At the SevenNet-l3i5+D3(BJ) (machine-learned potential) level, trigonal Al₃B₃As₄Sb₂ (P3m1) (-1.5% biaxial strain in the (0001) plane) shows a lowest optical phonon at the zone centre (negative if imaginary) of 32.74 cm⁻¹.

According to GGA-PBEsol, RbIn4I5 (I4/m) has a theoretical band gap of 1.45 eV.

At the GGA-PBEsol level, triclinic MgCd₅S₄Te₂ (P1) shows a volume of 27.2 Å³/atom.

At the vdW-DF2 level, monoclinic Cd₂Sn₃O₈ (C2/m) (at 3 GPa) shows a theoretical band gap of 0.70 eV.

At the SevenNet-0 (machine-learned potential) level, monoclinic MgZnHf₄In₆ (C2/m) shows a shear modulus (Hill average) of 15.93 GPa, a Young's modulus (Hill average) of 45.00 GPa, a highest zone-centre vibration of the computed cell of 220.0 cm⁻¹, a Poisson's ratio (Hill average) of 0.412, a longitudinal speed of sound in a polycrystal of 3.319 km/s and a transverse speed of sound in a polycrystal of 1.283 km/s.

At the GGA-PBEsol level, tetragonal PtSO₄ (I4̄) (remark: doubtful: two programs disagree under PBEsol) shows a lattice thermal conductivity along the c axis at 300 K of 5.055 W/(m K).

At the PET-OMat-S (machine-learned potential) level, rhombohedral In₄P₃Sb (R3m) shows an elastic constant C44 of 15.87 GPa, a Poisson's ratio (Hill average) of 0.309, a Vickers hardness (empirical estimate) of 3.274 GPa, a longitudinal speed of sound in a polycrystal of 4.018 km/s, a transverse speed of sound in a polycrystal of 2.112 km/s and an elastic Debye temperature of 229.4 K.

At the GGA-PBEsol level, monoclinic Ba₂Cu₂Cd₂S₅ (C2/m) (+1% uniaxial strain along [001]) shows a theoretical band gap of 1.18 eV. When unstrained Ba2Cu2Cd2S5 (C2/m) is measured, the band gap is 2.21 eV (UV-vis diffuse reflectance).

At the r²SCAN level, Ga4PAs2Sb (I-4) (-3% uniaxial strain along [110]) shows an energy relative to the unstrained cell of 8.255 meV/atom and a uniaxial stress, positive in tension of -3.819 GPa.

At the GGA-PBEsol level, monoclinic Fe₂As₂O₇ (C2/m) shows a formation energy of -1.12 eV/atom.

According to HSE, orthorhombic MgPd₅ (Cmmm) (at 4.5 GPa) has a density of states within about 0.2 eV of the Fermi level of 0.581 states/eV per atom.

At the PET-OMat-S (machine-learned potential) level, rhombohedral LiMoCl₆ (R3̄) shows a volume of 24.4 Å³/atom.

According to GGA-PBEsol, Ag2Fe2TeS3 (C2) (remark: not the ground state; doubtful) has a formation energy of -0.12 eV/atom.

According to GGA-PBEsol, hexagonal Ge₅C (P6̄m2) (remark: without LO-TO splitting) has a highest zone-center phonon frequency of 613 cm-1.

According to r²SCAN, Fe3Pt6MnNi2 (C2/m) (remark: not the ground state) has a density of states within about 0.4 eV of the Fermi level of 0.620 states/eV per atom, a spin polarisation near the Fermi level of -53.63 %, a shear modulus (Hill average) of 91.01 GPa, a Young's modulus (Hill average) of 239.0 GPa, a highest zone-centre vibration of the computed cell of 243.0 cm⁻¹ and a largest spin moment on one atom of 4.051 μB.

At the PBEsol on HSE06 bands + SOC level, monoclinic Zn₂SnSiN₄ (Pm) shows an electron mobility at 300 K (mean over directions) of 558.0 cm²/(V s).

According to HSE, tetragonal Mg₂ScPd₃ (P4/mmm) has a formation energy of -0.95 eV/atom.

At the r²SCAN level, monoclinic Ca₂HfNbSb₄ (P2/m) shows a density of 6.429 g/cm³, a mean distance to the nearest neighbour of 2.942 Å, a lattice constant a of 7.144 Å, a lattice constant b of 4.107 Å, a lattice constant c of 7.752 Å and a β of the conventional cell of 107.8 °.

At the r2SCAN+D3(BJ) level, triclinic CF₅NS₂ (P1̄) (at 4 GPa) (remark: without LO-TO splitting) shows a highest zone-center phonon frequency of 1987 cm-1.

At the r²SCAN level, MgCd2S2Se (I-4m2) (remark: without LO-TO splitting) shows a highest zone-center phonon frequency of 337 cm-1.

According to r²SCAN, Pb3SnTe4 (R-3m) (remark: without LO-TO splitting) has a highest zone-center phonon frequency of 126 cm-1. Experiment gives Sn0.25Pb0.75Te (alloy, Fm-3m) a highest zone-centre phonon of 35.7 cm⁻¹ (film, 300 K, infrared reflectivity).

At the GGA-PBEsol level, Mn4Ru2Al3Ga3 (I4/mmm) shows a density of states within about 0.4 eV of the Fermi level of 0.776 states/eV per atom, a spin polarisation near the Fermi level of -53.71 %, a highest zone-centre vibration of the computed cell of 339.7 cm⁻¹ and a largest spin moment on one atom of 2.059 μB.

At the r²SCAN level, LaCuSi (P63/mmc) shows a volume of 21.5 Å³/atom. In experiments on it, the volume is 21.41 Å³/atom (diffraction).

At the r²SCAN level, hexagonal CoNiAs (P6̄2m) shows a lattice constant a of 6.030 Å, a lattice constant c of 3.390 Å, a density of 8.986 g/cm³, a mean distance to the nearest neighbour of 2.300 Å and a mean distance from Co to its 11 nearest neighbours of 2.596 Å.

According to rev-vdW-DF2, cubic Nb₂WAl (Fm3̄m) has a theoretical band gap of 0.00 eV.

At the DFT-LDA level, orthorhombic HfNCl (Pmmn) shows a volume of 18.3 Å³/atom.

At the r2SCAN+D4 level, orthorhombic In₂TeS (Pmn2₁) shows a mean electronic relative permittivity of 9.776 and a long-wavelength refractive index (mean over directions) of 3.127.

According to LAK, tetragonal Sc₂AgAl (P4/mmm) has a density of states within about 0.2 eV of the Fermi level of 0.562 states/eV per atom and a mean Fermi velocity of 3.781 10⁵ m/s.

At the BEEF-vdW level, Ni9InSb2 (P-3m1) shows a density of states within about 0.4 eV of the Fermi level of 0.740 states/eV per atom and an energy of mixing from Ni3In and Ni3Sb in the Pm-3m structure of -28.35 meV/atom.

According to AM05, tetragonal Pt₂CuAl (P4/mmm) has a density of states within about 0.4 eV of the Fermi level of 0.212 states/eV per atom.

According to r²SCAN, orthorhombic VMnIrNi (Pmmm) (-1% uniaxial strain along [100]) (remark: doubtful) has a net magnetic moment of 0.61 μB/atom.

According to DFT-LDA, orthorhombic CaNiC₂ (Amm2) has a volume of 11.8 Å³/atom.